{"formula": "Cu2 F5 Rb1", "sg": "Pmc2_1", "xc": "r²SCAN", "cell volume per atom [Å^3/atom]": 17.0}
{"formula": "Li1 Sn1 Y1", "sg": "P6_3/mmc", "xc": "r²SCAN", "cell volume per atom [Å^3/atom]": 23.3}
{"formula": "B1 Be4", "sg": "P4/nmm", "experimental value": "volume 8.00 Å³/atom (diffraction)", "xc": "PBE", "cell volume per atom [Å^3/atom]": 7.8}
{"formula": "half-Heusler NbRuSb", "sg": "F-43m", "xc": "r²SCAN", "cell volume per atom [Å^3/atom]": 19.5}
{"formula": "Ag1 F5 Fe2 O1", "sg": "Amm2", "xc": "r2SCAN+U", "cell volume per atom [Å^3/atom]": 12.9}
{"formula": "AlSi2O5(OH)", "sg": "P-1", "xc": "r2SCAN+D4", "cell volume per atom [Å^3/atom]": 10.4}
{"formula": "Li5BiS4", "sg": "R-3m", "xc": "r2SCAN+D4", "cell volume per atom [Å^3/atom]": 18.1}
{"formula": "Cu7 Li2 S6", "sg": "P3m1", "xc": "r²SCAN", "cell volume per atom [Å^3/atom]": 15.4}
{"formula": "Cr2 F3 O3", "sg": "Fdd2", "xc": "r2SCAN+rVV10", "cell volume per atom [Å^3/atom]": 11.9}
{"formula": "As3 Fe2 Ge3", "sg": "C2", "xc": "r²SCAN", "cell volume per atom [Å^3/atom]": 21.0}
{"formula": "Gd1 Na3 O3", "sg": "I4_132", "xc": "r²SCAN", "cell volume per atom [Å^3/atom]": 16.0}
{"formula": "Sr9FeO10", "sg": "P21/m", "xc": "r2SCAN+U", "cell volume per atom [Å^3/atom]": 17.0}
{"formula": "La2 Ni1 O6 Pd1", "sg": "P2_1/c", "xc": "r²SCAN", "cell volume per atom [Å^3/atom]": 12.2}
{"formula": "La2 Mn7 O10", "sg": "P-1", "xc": "r2SCAN+U", "cell volume per atom [Å^3/atom]": 13.5}
{"formula": "Ca2 Fe3 O8", "sg": "C2", "xc": "r2SCAN+U", "cell volume per atom [Å^3/atom]": 11.9}
{"formula": "As3 Li1 Mg2 Sr2", "sg": "P6_3/mmc", "xc": "r2SCAN+rVV10", "cell volume per atom [Å^3/atom]": 24.3}